DFT results

NiIr8 (I4/mmm) by r²SCAN -> modulus of rigidity (G) 205 GPa, elastic modulus 516 GPa
FeSiB (Pnnm, #58) by r²SCAN -> E_f 0.04 eV/atom
In3AlN4 (Pmn21), neutral Al vacancy, Al-rich by r²SCAN -> defect formation energy 8.41 eV
IrV2B2 (Pnnm, #58), (210) surface plane by PBEsol -> surface formation energy 3.47 J/m^2
Th3AsN3 (R-3, #148) by r²SCAN -> modulus of rigidity (G) 50 GPa, elastic modulus 129 GPa
Bi3SnZnLa2 (P-4m2, #115), (101) surface plane by r2SCAN+rVV10 -> surface formation energy 0.84 J/m^2
FeB (Cmcm) by r²SCAN -> max. atomic moment 2.00 μ_B, magnetization 1.39 T, modulus of the electron spin polarization P(E_F) 48 %, magnetic energy difference ΔE = E_other − E_FM (lowest-energy other order) 40 meV per magnetic atom; vs experimental value: FeB (Pnma): ordered moment 1.1 μB (for Fe, 4 K, magnetisation), saturation moment per atom 0.549 μB (powder, magnetometry)
Hg2PdK3 (Immm, #71), (112) surface plane by r²SCAN (remark: perhaps lowered by a distortion) -> surface formation energy 0.12 J/m^2
CuLa4O7 (C2/m, #12) by r2SCAN+rVV10 -> E_f -3.27 eV/atom
Ti15SiO32 (P1, #1) by r²SCAN -> mass density 4.52 g/cm3, signed distance to the hull of all other phases (positive above) 67 meV per atom, crystal binding energy relative to isolated atoms 6.69 eV/atom
PdGe7Te16 (I-4, #82) by r2SCAN+rVV10 -> E_f 0.00 eV/atom
FeNaK2O3 (P-1, #2) by r²SCAN -> mass density 3.06 g/cm3, signed distance to the hull of all other phases (positive above) 29 meV per atom, crystal binding energy relative to isolated atoms 3.92 eV/atom
MgCs2Cl4 (I4/mmm, #139) by PBE0 -> computed smallest direct gap 7.10 eV, mass density 3.23 g/cm3, signed distance to the hull of all other phases (positive above) 4 meV per atom
Sr3Hf2O7 (Ccce) by r²SCAN -> mass density 6.96 g/cm3, signed distance to the hull of all other phases (positive above) 11 meV per atom, crystal binding energy relative to isolated atoms 6.69 eV/atom
Ga2GeTe (I-42d) by the study of doping limits (r2SCAN, against HSE06's band edges) -> CBM energy minus n-type Fermi-level pinning energy 0.28 eV, E_pin(p-type) − E_VBM -0.15 eV, doping limit (lesser of n-type and p-type) -0.15 eV
ZrAsSe (Immm, #71), (011) surface plane by the study of adsorption in HSE06+D4 (starting from r2SCAN+rVV10's structures) -> O adsorption energy (HSE06+D4) 0.33 eV, S adsorption energy (HSE06+D4) -0.11 eV, E_ads(O) − E_ads(S) (HSE06+D4) 0.44 eV